DFT (r2SCAN) run on B3 Ba1 C3 Gd1 [Cmce, No. 64] finished: ΔHf = -0.44 eV atom⁻¹
DFT (r2SCAN) run on Rh1 Sb1 Sn1 [F-43m, No. 216] finished: ΔHf = -0.35 eV atom⁻¹
DFT (r2SCAN) run on Li2Sr2GaAlN4 [P-1] finished: ΔHf = -0.90 eV atom⁻¹
DFT (r2SCAN) run on Al1 O4 Ru1 [I4_1md, No. 109] finished: ΔHf = -1.99 eV atom⁻¹
DFT (r2SCAN) run on La1 N10 Ta3 Ti3 [Amm2, No. 38] finished: ΔHf = -1.44 eV atom⁻¹
DFT (r2SCAN) run on Hf5InB8Bi [P3m1] finished: ΔHf = -0.86 eV atom⁻¹
r2SCAN+rVV10 run on CsLiAl2Te2Se2 [C2/m] finished: ΔHf = -1.08 eV atom⁻¹
DFT (r2SCAN) run on As48 La4 Rh3 Ru12 Sb1 [R-3, No. 148] finished: ΔHf = -0.54 eV atom⁻¹
DFT (r2SCAN) run on C1 Fe2 Si1 U1 [Cmcm, No. 63] finished: ΔHf = -0.31 eV atom⁻¹
r2SCAN+rVV10 run on dicobalt triselenide (Co2Se3) [Pbcn, No. 60] finished: ΔHf = -0.31 eV atom⁻¹
DFT (r2SCAN) run on BaSrAsF [P-1] finished: ΔHf = -2.39 eV atom⁻¹
DFT (r2SCAN) run on Cu1 Li2 N1 [P-3m1, No. 164] finished: ΔHf = -0.34 eV atom⁻¹
r2SCAN+rVV10 run on Ba2 Ga12 La5 Mg1 [R-3m, No. 166] finished: ΔHf = -0.69 eV atom⁻¹
DFT (r2SCAN) run on Ba7 Hf1 In4 O24 Ta4 [R3m, No. 160] finished: ΔHf = -2.99 eV atom⁻¹
DFT (r2SCAN) run on Hg1 Ru1 V2 [P4/nmm, No. 129] finished: ΔHf = -0.10 eV atom⁻¹
r2SCAN+rVV10 run on CsTl(SeH)2 [I4/m] finished: ΔHf = -0.55 eV atom⁻¹
DFT (r2SCAN) run on La2 S5 Sb1 [Aea2, No. 41] finished: ΔHf = -1.50 eV atom⁻¹
DFT (r2SCAN) run on Be5 Sb2 Te4 [I4_1/amd, No. 141] finished: ΔHf = -0.32 eV atom⁻¹
r2SCAN+rVV10 run on Ge6 Ni23 Se4 [Amm2, No. 38] finished: ΔHf = -0.28 eV atom⁻¹
DFT (r2SCAN) run on Ga1 Hf4 N2 Sn2 [P6_3/mmc, No. 194] finished: ΔHf = -0.96 eV atom⁻¹
DFT (r2SCAN) run on Ba2 F3 I1 [P4/nmm, No. 129] finished: ΔHf = -3.68 eV atom⁻¹
DFT (r2SCAN) run on zirconium diantimonide (ZrSb2) [P4/nmm, No. 129] finished: ΔHf = -0.57 eV atom⁻¹
r2SCAN+rVV10 run on ZnSiO3 [P4/mbm] finished: ΔHf = -2.35 eV atom⁻¹ [observed: ZnSiO3 (phase not stated): formation enthalpy -1260 kJ/mol (298 K)]
r2SCAN+rVV10 run on scheelite-type KTcO4 [I41/a] finished: ΔHf = -1.86 eV atom⁻¹ [observed: formation enthalpy -1022 kJ/mol, or -1.766 eV/atom (assessed cycle from measured solution and combustion enthalpies)]